Computed values

orthorhombic CsBi<sub>2</sub>F<sub>7</sub> (Cmmm) by r²SCAN -> electronic permittivity by r2SCAN 2.72
K6CuAsO2 (C2/m) by r²SCAN -> electronic permittivity by r2SCAN 4.52
orthorhombic NaYTiO<sub>4</sub> (Pbcm) by r²SCAN -> electronic permittivity by r2SCAN 4.03
MgO by r²SCAN -> electronic permittivity by r2SCAN 3.00 [experiment: electronic permittivity = 2.95 (rocksalt, single crystal, 295 K, infrared reflectance)]
orthorhombic K<sub>2</sub>NaAlP<sub>2</sub> (Ibam) by r²SCAN -> electronic permittivity by r2SCAN 5.21
rhombohedral NaTaO<sub>3</sub> (R-3) by r²SCAN -> electronic permittivity by r2SCAN 3.50
alpha-LiGaO<sub>2</sub> by r²SCAN -> electronic permittivity by r2SCAN 3.46 [experiment: LiGaO2 (Pna21): electronic permittivity = 3.027 (along a, ellipsometry)]
rhombohedral BiSbBr<sub>6</sub> (R3) by r²SCAN -> electronic permittivity by r2SCAN 4.90
orthorhombic BOF (Pca2<sub>1</sub>) by r²SCAN -> electronic permittivity by r2SCAN 2.22
CsCl-type KCl by r²SCAN -> electronic permittivity by r2SCAN 2.53 [experiment: KCl (sylvite, Fm-3m): electronic permittivity = 2.2 (above 10^12 Hz)]
trigonal YOF by r²SCAN -> electronic permittivity by r2SCAN 3.24
KSnBr3 (R-3) by r²SCAN -> electronic permittivity by r2SCAN 3.30
MgIn2Se4 (I-4) by r²SCAN -> electronic permittivity by r2SCAN 6.11
orthorhombic Cs<sub>2</sub>SnO<sub>3</sub> (Cmcm) by r²SCAN -> electronic permittivity by r2SCAN 3.40
tetragonal Ta<sub>2</sub>NbCl<sub>7</sub> (I4/mmm) by r²SCAN -> electronic permittivity by r2SCAN 4.79
CsCl-type RbCl by r²SCAN -> electronic permittivity by r2SCAN 2.58 [experiment: RbCl (phase not stated): electronic permittivity = 2.19 (4 K)]
PoOBr2 (P21/m) by r²SCAN -> electronic permittivity by r2SCAN 4.98
NaAuF6 (R-3) by r²SCAN -> electronic permittivity by r2SCAN 2.38
tetragonal CuAlSiTe<sub>4</sub> (I-4) by r²SCAN -> electronic permittivity by r2SCAN 9.53
Cs2BeGeO4 (F-43m) by r²SCAN -> electronic permittivity by r2SCAN 3.32
delafossite YCuO2 (R-3m) by r²SCAN -> electronic permittivity by r2SCAN 4.65
LiSi2N3 (Cmc21) by r²SCAN -> electronic permittivity by r2SCAN 4.02
tetragonal SrYScO<sub>4</sub> (P4<sub>1</sub>22) by r²SCAN -> electronic permittivity by r2SCAN 3.66
orthorhombic Li<sub>3</sub>AlP<sub>2</sub> (Cmce) by r²SCAN -> electronic permittivity by r2SCAN 6.29